* tin(IV) fluoride (No. 109): r²SCAN formation energy -2.6 eV per atom [experimental value: SnF4 (I4/mmm): formation enthalpy -1171 kJ/mol]
* OsLaSr2O6 (No. 4): r²SCAN largest atomic moment 1.36 μB, magnetisation 0.00 T, lead of parallel spins over the best other order -13 meV per magnetic atom
* Ag2BaSe2 (No. 139): HSEsol formation energy -1.0 eV per atom
* Pt2Y2Eu (No. 148): r²SCAN theoretical band gap 0.0 eV
* Bi3LuO4Se2 (No. 38): an optimally tuned hybrid with spin-orbit coupling theoretical band gap 1.7 eV
* full-Heusler SnNbNi2: r²SCAN volume 15 Å³ per atom [experimental value: volume 14.74 Å³/atom (diffraction)]
* Ta2PbRb2O7 (No. 139): HSE theoretical band gap 3.5 eV
* cobalt oxyhydroxide (No. 166): r²SCAN net magnetic moment 0.0 μB per atom